We ran r2SCAN+rVV10 on AgGe2Sb3 (Cc, no. 9) and found that its volume is 29.4 Å³/atom.
When Tl2PbS2 (R-3m, no. 166) is calculated with r2SCAN+rVV10, the volume is 28.5 Å³/atom.
When Cs24Cr7VO28 (P1, no. 1) is calculated with HSE06 hybrid DFT, the volume is 24.0 Å³/atom.
We ran r2SCAN+D4 on HoB (R-3m, no. 166) and found that its volume is 16.5 Å³/atom.
When R-Nb2O5 is calculated with r2SCAN meta-GGA, the volume is 14.0 Å³/atom. In experiments on Nb2O5 (C2/m), the volume is 14.64 Å³/atom (diffraction).
When La4Mg (I4/mmm, no. 139) is calculated with r2SCAN meta-GGA, the volume is 35.8 Å³/atom.
When NpSi2 (I41/amd) is calculated with r2SCAN meta-GGA, the volume is 19.0 Å³/atom.
We ran HSE06 hybrid DFT on AlTaO4 (P2/c, no. 13) and found that its volume is 10.0 Å³/atom. In the lab, AlTaO4 (C2/m) shows a volume of 11.73 Å³/atom (diffraction).
When Hf32BC32 (R3m, no. 160) (no spin) is calculated with r2SCAN meta-GGA, the volume is 12.4 Å³/atom.
We ran r2SCAN+rVV10 on LiAlTe2 (I-42d, no. 122) and found that its volume is 29.6 Å³/atom.
When In2GaSb3 (I-4m2, no. 119) is calculated with r2SCAN+rVV10, the volume is 32.5 Å³/atom.
When BeAl2SiN4 (Pmn21) is calculated with r2SCAN meta-GGA, the volume is 9.4 Å³/atom.
When Li12ZnFe3(HPO4)4(PO4)4 (P-1) is calculated with r2SCAN+U, the volume is 9.4 Å³/atom.
We ran r2SCAN meta-GGA on Sc35FeSb18P18 (P3m1, no. 156) and found that its volume is 21.9 Å³/atom.
We ran r2SCAN+U on ErV3O9 (C2/c) and found that its volume is 18.0 Å³/atom.
When Ag2MgSiS4 (Pc, no. 7) is calculated with r2SCAN meta-GGA, the volume is 21.7 Å³/atom.
When monoclinic InVO4 (C2/m, no. 12) is calculated with r2SCAN+rVV10, the volume is 13.7 Å³/atom. In experiments on InVO4 (Cmcm), the volume is 13.53 Å³/atom (diffraction).
We ran r2SCAN+rVV10 on RbLiSnO2 (C2/m, no. 12) and found that its volume is 18.3 Å³/atom.
When Zr5O2 (C2/c, no. 15) is calculated with r2SCAN meta-GGA, the volume is 17.1 Å³/atom.
When ordered Cd0.75Zn0.25O (Pmn2_1, no. 31) is calculated with r2SCAN meta-GGA, the volume is 15.0 Å³/atom.
We ran r2SCAN meta-GGA on MnRh6Zn5 (Cmmm, no. 65) and found that its volume is 13.4 Å³/atom.
We ran r2SCAN meta-GGA on Ca2PtO4 (Pbam, no. 55) and found that its volume is 12.5 Å³/atom.
We ran r2SCAN+rVV10 on TbGaSn2O7 (P2_1/c, no. 14) and found that its volume is 13.1 Å³/atom.
When AgMg2GaTe4 (I-42m) is calculated with HSEsol, the volume is 31.4 Å³/atom.
When rhombohedral double perovskite Ba2BiSbO6 is calculated with r2SCAN meta-GGA, the volume is 15.7 Å³/atom. When it is measured, the volume is 15.66 Å³/atom (diffraction).
We ran HSE06 hybrid DFT on La7LuTa8O8N16 (Cm, no. 8) (no spin) and found that its volume is 13.0 Å³/atom.
We ran r2SCAN meta-GGA on ZnRuO4 (I-4, no. 82) and found that its volume is 19.1 Å³/atom.
When half-Heusler TiIrSn is calculated with r2SCAN meta-GGA, the volume is 19.6 Å³/atom.
We ran r2SCAN meta-GGA on Fe5B3 (I4/mcm, no. 140) and found that its volume is 9.0 Å³/atom.
We ran r2SCAN+rVV10 on Ag8Cu8Zn8Sn7IrSe32 (C2, no. 5) and found that its volume is 24.0 Å³/atom.
We ran DFT (PBEsol) on V2IrB2 (Pnnm, no. 58) and found that its volume is 10.0 Å³/atom.
We ran r2SCAN+rVV10 on zinc-blende BP (F-43m) and found that its volume is 11.6 Å³/atom. As measured, BP (F-43m) has a volume of 11.77 Å³/atom (diffraction).